Task: estimate the rigid-ion Morse (force field) result for Sc2O3 in C2/m.
Answer: volume 12.2 Å³/atom
When Sc2O3 (Ia-3) is measured, the volume is 11.80 Å³/atom (diffraction).

Q: What does rev-vdW-DF2 give for GeBi2Te4 in R-3m?
A: The volume is 32.5 Å³/atom.
Experimentally, it has a volume of 29.61 Å³/atom (diffraction).

Q: What does DFT-PBEsol give for CoPtO2 in R-3m?
A: The volume is 10.1 Å³/atom.

Task: estimate the DFT-PBEsol result for β-nickel monohydride.
Answer: volume 6.2 Å³/atom

Q: What does PBE+D3 give for zinc blende magnesium monosulfide?
A: The volume is 23.0 Å³/atom.
Experiment gives MgS (Fm-3m) a volume of 17.61 Å³/atom (diffraction).

Task: estimate the r2SCAN+rVV10 result for cubic Cs3AlF6 in Fm-3m.
Answer: volume 19.4 Å³/atom
As measured, it has a volume of 20.26 Å³/atom (diffraction).

Q: What does SevenNet-l3i5 (machine-learned potential) give for TiSiN2O in Cc?
A: The volume is 14.4 Å³/atom.

Task: estimate the PET-OMat-S (machine-learned potential) result for TiO2(B) in C2/m.
Answer: volume 12.2 Å³/atom
As measured, TiO2 (P42/mnm) has a volume of 10.40 Å³/atom (diffraction).

Q: What does DFT-PBE give for barium lithium fluoride in Pm-3m?
A: The volume is 13.1 Å³/atom.

Task: estimate the DFT (LDA) result for ordered Si0.375Ge0.625 in P-43m.
Answer: volume 20.9 Å³/atom

Q: What does MACE-MPA-0 (machine-learned potential) give for W2TaN3 in R32?
A: The volume is 10.2 Å³/atom.

Task: estimate the DFT (LDA) result for Na2SbPN4 in I-4.
Answer: volume 12.5 Å³/atom

Q: What does DFT (LDA) give for BaSrRuO4 in I4mm?
A: The volume is 13.8 Å³/atom.

Q: What does revPBE+D3(BJ) give for α-aluminium trifluoride in R-3c?
A: The volume is 11.0 Å³/atom.
Experimentally, it has a volume of 10.92 Å³/atom (diffraction).

Q: What does LDA+U give for disodium sulfate-III?
A: The volume is 11.7 Å³/atom.
When it is measured, the volume is 12.57 Å³/atom (diffraction).

Task: estimate the DFT-PBE result for manganese metastannate in R3c (remark: not the ground state).
Answer: volume 12.2 Å³/atom
In experiments on MnSnO3 (R-3), the volume is 12.02 Å³/atom (diffraction).

Task: estimate the MACE-MPA-0+D3(BJ) (machine-learned potential) result for Na2ZnSnO4 in C2/m.
Answer: volume 11.6 Å³/atom

Q: What does DFT-PBEsol give for Y2Sc3InN6 in C2/m?
A: The volume is 12.5 Å³/atom.

Task: estimate the PET-OMat-S (machine-learned potential) result for Al6PSb3As2 in Pm.
Answer: volume 26.2 Å³/atom

Q: What does DFT-PBEsol give for Co3Ta3Ge2Si in P-62m?
A: The volume is 13.5 Å³/atom.

Q: What does MACE-MPA-0 (machine-learned potential) give for ZrGe2Si3N8 in Pm?
A: The volume is 12.4 Å³/atom.

Q: What does DFT-PBEsol give for CoRh in C2/m?
A: The volume is 12.2 Å³/atom.

Q: What does DFT (LDA) give for Sn3Sb2As in Immm?
A: The volume is 26.0 Å³/atom.

Q: What does DFT-PBEsol give for ordered BaTe0.25Se0.75 in Pm-3m?
A: The volume is 37.2 Å³/atom.

Q: What does DFT-PBE give for ordered SnSe0.25S0.75 in Pm-3m?
A: The volume is 25.5 Å³/atom.

Q: What does DFT (LDA) give for gray As in R-3m?
A: The volume is 20.3 Å³/atom.
Experimentally, it has a volume of 21.30 Å³/atom (4 K, diffraction).

Task: estimate the PET-OMat-S (machine-learned potential) result for rubidium fluorosulfite in P2_1/m.
Answer: volume 20.9 Å³/atom
Experimentally, it has a volume of 19.46 Å³/atom (diffraction).

Q: What does optB88-vdW give for GaInAsSb in Pmn2_1?
A: The volume is 30.1 Å³/atom.

Task: estimate the MACE-MPA-0 (machine-learned potential) result for Zr4O4Te3S in R3.
Answer: volume 17.4 Å³/atom

Task: estimate the r2SCAN+rVV10 result for SnTiZr2N4Cl4 in Fmm2.
Answer: volume 18.9 Å³/atom

Q: What does SevenNet-0 (machine-learned potential) give for LuInGaAlO6 in Cm?
A: The volume is 12.0 Å³/atom.

Task: estimate the PET-OMat-S (machine-learned potential) result for Sc2YN3 in Immm.
Answer: volume 12.6 Å³/atom